With r²SCAN, we obtain for B19 TiPd [Pmma] (+3% uniaxial strain along [010]) a volume of 15.7 Å³/atom. In the lab, unstrained TiPd (Pm-3m) shows a volume of 16.08 Å³/atom (diffraction).
Calculations on CuPt-type InGaAs2 with LDA yield a volume of 24.9 Å³/atom.
With PBE+U, we obtain for EuPd2Ge [Pnma] a volume of 20.1 Å³/atom.
Calculations on VMn4Al8 [I4/mmm, tetragonal] with PBE yield a volume of 14.3 Å³/atom.
Calculations on Mg2Si [Fm-3m, cubic] with revPBE+D3(BJ) yield a volume of 20.1 Å³/atom. In the lab, it shows a volume of 21.34 Å³/atom (diffraction).
With revPBE+D3(BJ), we obtain for Cu3PSb [P-6m2, hexagonal] (at 15 GPa) a volume of 15.8 Å³/atom.
Calculations on Ba2AlTaO6 [P4/mmm, tetragonal] with SevenNet-0 (machine-learned potential) yield a volume of 13.2 Å³/atom.
Calculations on greenockite (CdS) (ε_biax = -1.5% in the (0001) plane) with PET-OMat-S (machine-learned potential) yield a volume of 25.7 Å³/atom. Experiment gives unstrained CdS (P63mc) a volume of 25.12 Å³/atom (diffraction).